DFT results

| Formula | Space group | Case | Method | Remark | Result | experiment |
|---|---|---|---|---|---|---|
| Cu2AgIn | F-43m | lattice parameters set to Li2AgIn values | PBEsol | without LO-TO splitting | ω_max(Γ) 134 cm-1 | - |
| Sn5Ge | F222 | biaxially strained by -2% in the (001) plane | PBEsol | - | longest Ge–X distance (X = first-shell neighbor) 3.052 Å; out-of-plane strain normal to (001) 1.699 % | - |
| GdRu2 | Fd-3m | biaxially strained by -1.2% in the (001) plane | WC | - | density of electronic states g(E) within roughly 0.2 eV on either side of the Fermi level 1.028 states/eV per atom; spin polarization ratio near the Fermi energy 20.43 %; highest spin moment of any atom 6.972 μ_B | - |
| orthorhombic tridymite (SiO2) | C2221 | +0.75% biaxial strain in the (001) plane | revPBE | - | calculated minimum direct band gap 6.428 eV | unstrained SiO2 (P42/mnm): optical gap 8.75 eV (single crystal, 290 K, optical absorption threshold) |
| HfSc | Cmmm | - | PBE+rVV10L | - | density of electronic states g(E) within roughly 0.2 eV on either side of the Fermi level 1.952 states/eV per atom | - |
| CuPt-ordered In2PAs | - | uniaxial ε_[0001] = +1%, ε⊥ = 0 | PBEsol | - | wavenumber of the lowest-lying optical phonon at the Brillouin zone centre (negative if imaginary) 47.77 cm-1 | - |
| KLiTa2O6 | Pmm2 | uniaxial [010] strain of -0.8% | PBE | - | longest Ta–X distance (X = first-shell neighbor) 2.184 Å; ⟨ε⊥⟩ 0.214 % | - |
| Cd3SeTe2 | P3m1 | P3m1 ordered phase, 17% dissimilar pairs | PBE | - | formation energy per atom -0.49 eV per atom | - |
| BSb | - | sheet | revPBE+D3(BJ) | - | VBM depth below vacuum 4.53 eV | - |
| KBiHf2O6 | Amm2 | at a pressure of 8 GPa | PBEsol | - | a 8.119 Å; lattice constant b 5.670 Å; lattice parameter c 5.764 Å; density 8.775 g/cm^3; average nearest-neighbor distance 2.105 Å | - |
| IrCuSbAs | P3m1 | - | PET-OMat-S (machine-learned potential) | without LO-TO splitting | ω_max(Γ) 220 cm-1 | - |
| Ga6NP5 | C222 | - | PBE | - | calculated energy band gap 0.75 eV | - |